GaAlB₂N₄ (space group P3m1) was studied in HSEsol, where its computed band gap equals 4.83 eV.
Within LAK, ordered Al₁.₅Ga₀.₅O₃ (space group R-3) (R-3 order with 50% unlike pairs) is found to have a computed band gap of 6.02 eV. In the lab, Al1.5Ga0.5O3 (alloy, R-3c) shows a band gap of 7.88 eV (film, XPS energy-loss onset).
Within HSE06@PBE, ordered Mg₀.₅Zn₀.₅O (space group Pmc2₁) (+1.6% uniaxial strain along [100]) is found to have a computed band gap of 3.83 eV. Measurements on Mg0.5Zn0.5O (alloy) find a band gap of 4.5 eV (film).
Within HSE06+D3(BJ), InAlSe₃ (space group P6₃/mmc) (on the lattice of InAlS3) is found to have a computed band gap of 1.58 eV.
Within DFT (PBEsol), Cd₅HgS₆ (space group P3m1) is found to have a computed band gap of 0.61 eV.
zinc-blende GaSb (space group F-43m) (+1.5% uniaxial strain along [111]) was studied in DFT (PBEsol), where its computed band gap equals 0.00 eV. Experimentally, unstrained GaSb (zincblende, F-43m) has a band gap of 0.75 eV (300 K, direct).
Within DFT (PBE), InGaNAs (space group Pm) (+1% uniaxial strain along [010]) is found to have a computed band gap of 0.00 eV.
ordered Sn₀.₅Ge₀.₅O₂ (space group Pnc2) was studied in HSE06@PBE, where its computed band gap equals 3.10 eV.
Within HSE06@PBE, Mg₂ZnHgSTe₃ (space group Pmm2) (+0.5% biaxial strain in the (001) plane) is found to have a computed band gap of 1.34 eV.
SnGeSiN₄ (space group Pm) (+1% uniaxial strain along [100], other dimensions held) was studied in DFT (PBEsol), where its computed band gap equals 1.60 eV.
HgPtF₆ (space group R-3m) was studied in GW (G₀W₀@PBE), where its computed band gap equals 3.75 eV.
Within GW (G₀W₀@PBEsol), LaSi2TaO8 (space group I-4m2) is found to have a computed band gap of 4.91 eV.
zinc-blende CdO (-1.5% biaxial strain in the (001) plane) was studied in PBEsol0, where its computed band gap equals 1.56 eV. When unstrained CdO (Fm-3m) is measured, the optical gap is 2.5 eV.
ordered In₀.₇₅Ga₀.₂₅N (space group Pm) (+3% uniaxial strain along [010]) was studied in HSEsol, where its computed band gap equals 0.96 eV.
ErGa₂ (space group P6/mmm) (-0.5% biaxial strain in the (10-10) plane) was studied in DFT (LDA), where its computed band gap equals 0.00 eV.
Within HSE06@PBE, corundum-type Ga₂O₃ (+1.5% shear strain between [0001] and [1-100]) is found to have a computed band gap of 4.39 eV. When unstrained Ga2O3 (α, corundum, R-3c) is measured, the band gap is 5.1 eV.